Computed values

Crystal	Symmetry	System	Method	Remark	Result	experimental value
VPt2S4Te2	C2/m	-	HSE06+D3(BJ)	doubtful	near-Fermi-level density of states (DOS, window half-width ≈ 0.2 eV) 0.202 states/eV per atom; spin polarization P close to the Fermi level 21.41 %	-
YBiSe	P4/nmm	(100) face, film thickness 8.4 Å	HSE06	doubtful: it includes the strain energy of another functional's geometry	surface energy γ 0.38 J/m^2	-
YPd2Ga	Pnma	(100) surface, 10.9 Å film	r²SCAN+D3(BJ)-ATM	-	work function 4.34 eV	-
YPd2Sb	P63/mmc	-	HSE06	-	calculated E_gap 0.00 eV	-
TiV13Co2	Cm	far pair	LDA	-	near-Fermi-level density of states (DOS, window half-width ≈ 0.4 eV) 1.368 states/eV per atom	-
YPdAs	P4/nmm	neutral nitrogen interstitial, 24 atoms per supercell, pure elements as reference	r²SCAN+SOC	doubtful: it includes the strain energy of another functional's geometry	defect formation enthalpy ΔH_f 0.83 eV	-
barium titanate	C2/c	-	PBEsol	-	volume per atom 17.5 Å³/atom	BaTiO3 (R3m): volume = 12.84 Å³/atom (diffraction)
NaCl-type tin selenide	-	lutetium substituting for tin, substituted fraction x = 1/16	vdW-DF2	doubtful	ΔE_sub -2.51 eV	-
Ag3NbSe2Te2	Cmm2	neutral niobium self-interstitial, 32-atom host supercell	r2SCAN	-	total spin magnetic moment of the cell 1 μ_B; maximum local spin moment 0.572 μ_B	-
CaPtZnAl2	I4mm	(100) face, film thickness 12.4 Å	r2SCAN	-	average nearest-neighbor distance ⟨d_NN⟩ 2.603 Å; vertical distance between the film's topmost and bottommost nuclei 10.42 Å; min. internuclear distance 2.423 Å	-
Pb2Cd2SnSe5	R-3m	-	r2SCAN	-	a 4.215 Å; unit-cell parameter c 51.40 Å; volumetric mass density 7.261 g cm⁻³; average nearest-neighbor distance ⟨d_NN⟩ 2.943 Å; min. internuclear distance 2.872 Å	-
SrMn2Sb2	P-3m1	tellurium substituting for antimony, substituted fraction x = 1/12	r²SCAN+rVV10	doubtful	total spin magnetic moment of the cell 0.332 μ_B; maximum local spin moment 4.396 μ_B	-
SrCa2Ir	Cmcm	-	r²SCAN+SOC	-	calculated E_gap 0.00 eV	-
LaPtAs	P6_3/mmc	neutral platinum vacancy defect, 24 atoms per supercell, pure elements as reference	HSE06	doubtful: it includes the strain energy of another functional's geometry	defect formation enthalpy ΔH_f 1.50 eV	-
CaRuGa2	R-3m	(11-20) surface, 10.5 Å film	TM	-	near-Fermi-level density of states (DOS, window half-width ≈ 0.2 eV) 0.524 states/eV per atom	-
silver nickelate	C2/c	-	PBEsol	-	near-Fermi-level density of states (DOS, window half-width ≈ 0.2 eV) 0.366 states/eV per atom; spin polarization P close to the Fermi level 38.95 %; maximum local spin moment 0.632 μ_B	AgNiO2 (2H delafossite, charge-ordered tripled cell, P6322): ordered moment = 1.552 μB (for Ni, 4 K, neutron powder diffraction)
Ti3VO8	P2/m	Cl substituting for O (site 4 of 4), 1 in 32	HSE06	-	ΔE_sub 2.45 eV	-
Hg2Zn4S5Se	P3m1	gallium substituting for mercury (site 1 of 2), substituted fraction x = 1/6	LDA	doubtful: it includes the strain energy of another functional's geometry	ΔE_sub -0.12 eV	-
PtAuSn4	P4/mmm	(101) face, film thickness 7.6 Å	r2SCAN	-	work function 4.21 eV	-
Ba2Pd6SnSb	C2/m	neutral barium vacancy defect, 30 atoms per supercell, pure elements as reference	r2SCAN	-	defect formation enthalpy ΔH_f 4.13 eV	-
U2W	I4/mmm	(100) face, film thickness 8.5 Å	PBEsol	-	work function 3.33 eV	-
Hf2Pt2InSb	I-42d	-	HSEsol	-	calculated smallest direct gap 1.182 eV	-
MgBi4O8	P1	-	r²SCAN0	-	calculated E_gap (HOMO-LUMO) 3.078 eV	-
PdFeOTe	P4/nmm	-	HSE06	-	near-Fermi-level density of states (DOS, window half-width ≈ 0.2 eV) 0.362 states/eV per atom; spin polarization P close to the Fermi level -15.70 %; maximum local spin moment 3.713 μ_B	-